DFT results

monoclinic Li3Mn3SbO8 (C2/m), (001) in-plane biaxial strain of +3.6%, no out-of-plane cell relaxation; GGA-PBEsol; net magnetization 0.2 μ_B/atom
tetragonal Pb2BiVO6 (lead bismuth vanadium oxide) (P4/mmm); HSE06 hybrid DFT (remark: not the ground state); net magnetization 0.1 μ_B/atom
tetragonal MnCoNiAl intermetallic (P4mm), [110]–[001] shear strain: +1.5%; GGA-PBE; net magnetization 1.1 μ_B/atom; vs observed: unstrained MnCoNiAl (alloy, Pm-3m): saturation moment per atom 1.175 μB (5 K, magnetisation isotherm to 50 kOe)
monoclinic KNa3Ni4F12 (potassium sodium nickel fluoride) (Pm); PBE+U; net magnetization 0.0 μ_B/atom
cubic CoPd intermetallic (Pm-3m); GGA-PBEsol; net magnetization 1.1 μ_B/atom; vs observed: CoPd (Fm-3m): saturation moment per atom 1.16 μB (extrapolated to 0 K and infinite field, magnetic induction)
MnZnSb2O7 (C2), +1.6% uniaxial strain along [010]; HSEsol; net magnetization 0.5 μ_B/atom
cubic VAg3 intermetallic (Pm-3m), under uniaxial strain of +0.5% in the [111] direction; PW91; net magnetization 0.9 μ_B/atom
rhombohedral Li2Cr3OsO8 (lithium chromium osmium oxide) (R3m); PBE+U; net magnetization 0.0 μ_B/atom
Cu2Sb-type MnAlGe (P4/nmm); SCAN; net magnetization 0.7 μ_B/atom; vs observed: saturation moment per atom 0.567 μB (Cu2Sb type, spontaneous moment)
cubic CaMnCo4O8 (calcium manganese cobalt oxide) (F-43m); r2SCAN meta-GGA; net magnetization 0.4 μ_B/atom
monoclinic NiMn3Te4 (nickel manganese telluride) (C2/m); optB88-vdW; net magnetization 0.4 μ_B/atom
CuZnO2 (R-3m), at 12 GPa; HSEsol; net magnetization 0.2 μ_B/atom